First-principles data

trigonal BeZn₂S₂Se (P3m1) / DFT (PBE) / calculated minimum direct band gap: 1.857 eV
tetragonal PNbS₄ (I-4), +2% biaxial strain in the (001) plane / DFT (PBE) / calculated energy gap: 0.00 eV
Sr2HfSnS6 (C2/m), at 1.5 GPa / DFT (PBEsol) / cell volume per atom: 23.2 A^3/atom
monoclinic Ni₄NbGe₃ (Pm) / PET-OMat-S (machine-learned potential) / heat of formation: -0.23 eV per atom
InScO3 (P63/mmc) / MACE-MPA-0 (machine-learned potential) / VRH shear modulus G: 55.64 GPa / Young's modulus E in the Hill approximation: 147.6 GPa / second-order elastic constant C11: 229.2 GPa / second-order elastic constant C12: 144.8 GPa / second-order elastic constant C13: 81.33 GPa / second-order elastic constant C33: 212.8 GPa
monoclinic BaPO₃ (P2₁/c), +1.5% uniaxial strain along [100] / DFT (PBEsol) / cell volume per atom: 17.6 A^3/atom
TaPtSi (F-43m), on the lattice of TaNiSi / LDA (VWN) / density of states N(E) averaged over approximately EF ± 0.2 eV: 0.965 states/eV per atom / mean magnitude of the group velocity on the Fermi surface: 3.171 10⁵ m/s
spinel silicon nitride / DFT (PBEsol) / static εr: 12.5 [observed: Si3N4 (phase not stated): static permittivity = 7.5 (300 K)]
monoclinic Zn₆GaAl₃O₁₂ (Cm) / SevenNet-l3i5 (machine-learned potential) / cell volume per atom: 11.1 A^3/atom
orthorhombic tantala (Cmmm), +3% uniaxial strain along [001] / DFT (PBE) / strain energy per atom: 24.51 meV atom⁻¹ / uniaxial stress (tension positive): 18.28 GPa
trigonal TaNbCN (P3m1) / PET-OMat-S (machine-learned potential) / heat of formation: -0.76 eV per atom
AgCu3Se2 (R-3m) / LAK (remark: doubtful: it includes the strain energy of another functional's geometry) / heat of formation: -0.06 eV per atom
trigonal Cd₃ZnSe₄ (P3m1), -0.75% biaxial strain in the (0001) plane / MACE-MPA-0 (machine-learned potential) / strain energy per atom: 0.795 meV atom⁻¹ / direction-averaged in-plane stress σip (positive for tension): -0.600 GPa
orthorhombic VSnS₄ (Cmmm), at 2 GPa / DFT (PBEsol) / cell volume per atom: 19.8 A^3/atom
SnGe4SSe4 (C2/m), +1.5% biaxial strain in the (001) plane / DFT (PBEsol) / unit cell dimension a: 13.31 angstrom / b: 4.011 angstrom / cell parameter along the c axis: 9.619 angstrom / mass density: 5.625 g/cm³ / mean distance to the closest neighbouring atom: 2.741 angstrom / distance from tin to the closest atom in its first coordination shell: 2.876 angstrom
cubic HfNb₃C₄ (P-43m) / PET-OMAD-S (machine-learned potential) / softest optical mode frequency at q = 0 (negative if unstable): 127.1 cm-1
tetragonal GST124 (I-4m2), at 0.5 GPa / DFT-LDA / calculated energy gap: 0.00 eV
ScGaO3 (R3c), -3% uniaxial strain along [0001] / GLLB-SC / directionally averaged hole effective mass (harmonic mean): 1.084 m₀
tetragonal Mg₄AlNbO₈ (I-4) / r2SCAN meta-GGA / calculated minimum direct band gap: 4.111 eV
cubic Li₃VTe₄ (Pm-3m) / DFT (PBE) (remark: doubtful: it includes the strain energy of another functional's geometry) / heat of formation: 0.02 eV per atom
trigonal NbMoN₂ (P-3m1) / PET-MAD-S 1.6 (machine-learned potential) / cell volume per atom: 10.4 A^3/atom
trigonal In₄Se₃S (P3m1) / PET-OMat-S+D3(BJ) (machine-learned potential) / VRH shear modulus G: 14.42 GPa / Young's modulus E in the Hill approximation: 36.95 GPa / second-order elastic constant C11: 64.70 GPa / second-order elastic constant C12: 23.55 GPa / second-order elastic constant C13: 14.02 GPa / second-order elastic constant C33: 35.19 GPa
Mn3PtO (P-4m2), +1.6% uniaxial strain along [110] / DFT (PBEsol) / calculated energy gap: 0.00 eV
monoclinic In₂Ga₂Se₃Te (Cm) / PBE+D3(BJ) / bulk modulus B0: 28 GPa
rock-salt YbSe (Fm-3m) / HSE06 hybrid DFT / calculated minimum direct band gap: 1.374 eV
WSSe, freestanding sheet / DFT (PBE) (remark: doubtful) / electron affinity: 4.07 eV
monoclinic Cd₄CuGaO₆ (P2/m) / DFT (PBEsol) / calculated energy gap: 0.00 eV
orthorhombic W₅GeSi₉ (Imm2) / DFT (PBEsol) / cell volume per atom: 13.6 A^3/atom
trigonal arsenic(III) oxide (P-3m1) / PBE+D3(BJ)-ATM (remark: without LO-TO splitting) / highest-frequency Γ mode without LO–TO splitting: 475 cm-1 [observed: As2O3 (P21/c): highest zone-centre phonon = 814 cm⁻¹ (Raman)]
tetragonal PdCoSi₄ (P4/mmm), +0.75% biaxial strain in the (001) plane / PET-OMAD-S (machine-learned potential) / strain energy per atom: 0.711 meV atom⁻¹ / direction-averaged in-plane stress σip (positive for tension): 1.081 GPa
monoclinic Zn₃SSeTe (Cm) / PBEsol+D3(BJ) / calculated energy gap: 0.90 eV
hexagonal Pd₆Ge₂Si (P-62m), P-62m order with 42% unlike pairs / DFT (PBE) / heat of formation: -0.57 eV per atom